Simulation summary

When Ge (Fd-3m) is measured, the volume is 22.63 Å³/atom (diffraction).
Q: What does DFT (PBEsol) give for diamond-cubic Ge in Fd-3m?
A: The V/N is 22.8 A^3/atom.

Q: What does PET-MAD-S 1.6 (machine-learned potential) give for KRb2Bi in F-43m?
A: The V/N is 42.8 A^3/atom.

Task: estimate the DFT (PBEsol) result for ZrMo2N3 in Cmc2_1.
Answer: V/N 10.5 A^3/atom

Experimentally, NaBr (Fm-3m) has a volume of 26.64 Å³/atom (diffraction).
Q: What does PBE+D4 give for rocksalt NaBr in Fm-3m?
A: The V/N is 26.2 A^3/atom.

Q: What does Stillinger-Weber (force field) give for Cd3HgZnTe5 in P1?
A: The V/N is 32.7 A^3/atom.

Task: estimate the MACE-MPA-0 (machine-learned potential) result for chalcopyrite CdGeAs2 in I-42d.
Answer: V/N 26.3 A^3/atom

Q: What does DFT (PBE) give for AuCuIn8 in C222?
A: The V/N is 24.9 A^3/atom.

Task: estimate the DFT (PBEsol) result for HfMoZrTiO8 in P2.
Answer: V/N 13.0 A^3/atom

Q: What does PBE+D3(BJ) give for InSbSeTe2 in R3m?
A: The V/N is 29.0 A^3/atom.

Q: What does SevenNet-l3i5 (machine-learned potential) give for CsKAgInBr6 in F-43m?
A: The V/N is 34.7 A^3/atom.

Q: What does PET-OMat-S (machine-learned potential) give for Ni2AlSb in Pmn2_1?
A: The V/N is 14.8 A^3/atom.

Task: estimate the r2SCAN meta-GGA result for Mg3Zn2CdO6 in P31m.
Answer: V/N 12.5 A^3/atom

Q: What does revTPSS give for rocksalt MgSe?
A: The V/N is 20.6 A^3/atom.

Q: What does DFT (PBEsol) give for L10 CoNi in P4/mmm?
A: The V/N is 10.4 A^3/atom.

Experiment gives PtSe2 (P-3m1) a volume of 20.18 Å³/atom (diffraction).
Q: What does PBE+D3(BJ) give for CdI2-type PtSe2?
A: The V/N is 19.7 A^3/atom.

Q: What does PET-OMat-S (machine-learned potential) give for Hf2Si2PI in P4mm?
A: The V/N is 19.5 A^3/atom.

Task: estimate the PET-OMat-S (machine-learned potential) result for InAlN2 in P3m1.
Answer: V/N 13.3 A^3/atom

Q: What does DFT (PBE) give for ordered In1.5Ga0.5O3 in R3?
A: The V/N is 12.6 A^3/atom.

Q: What does PET-OMat-S (machine-learned potential) give for PbGeCSi in P3m1?
A: The V/N is 20.5 A^3/atom.

Q: What does GFN1-xTB (tight binding) give for GeSi2N4 in Pm?
A: The V/N is 11.8 A^3/atom.

Experiment gives Co (Fm-3m) a volume of 11.13 Å³/atom (diffraction).
Q: What does DFT (PBEsol) give for dhcp Co?
A: The V/N is 10.5 A^3/atom.

Experiment gives ZrB2 (P6/mmm) a volume of 10.18 Å³/atom (diffraction).
Q: What does DFT (PBE) give for ZrB2 in Cmmm?
A: The V/N is 10.3 A^3/atom.

Q: What does DFT (PBE) give for Mg2CdZn3O6 in R3?
A: The V/N is 13.0 A^3/atom.

Q: What does DFT (PBEsol) give for Cd3F2Cl4 in I4/mmm?
A: The V/N is 26.8 A^3/atom.